Computed values

The (010) surface of Rh3Cd2Sn (Cmmm) was studied in r2SCAN, where its work function Φ equals 4.5 eV.
Within r2SCAN, YCo3B2 (P6/mmm) is found to have a mean atomic volume of 11 A^3/atom. Experimentally, it has a volume of 11.11 Å³/atom (diffraction).
Within r2SCAN+U, spinel ZnIn2O4 (Fd-3m) (face: (1 1 1)) is found to have a surface energy γ of the (111) face with its energetically favored termination of 1.39 J/m^2.
Within the study of a defect (r2SCAN, against HSE06's band edges), interstitial Cl in NiSi64 (R-3m) is found to have an energy of formation of the defect with the Fermi energy at the gap centre, in the growth limit that favours it of 3.98 eV and an energy to form the interstitial from its elemental reservoir at a mid-gap Fermi level of 2.17 eV.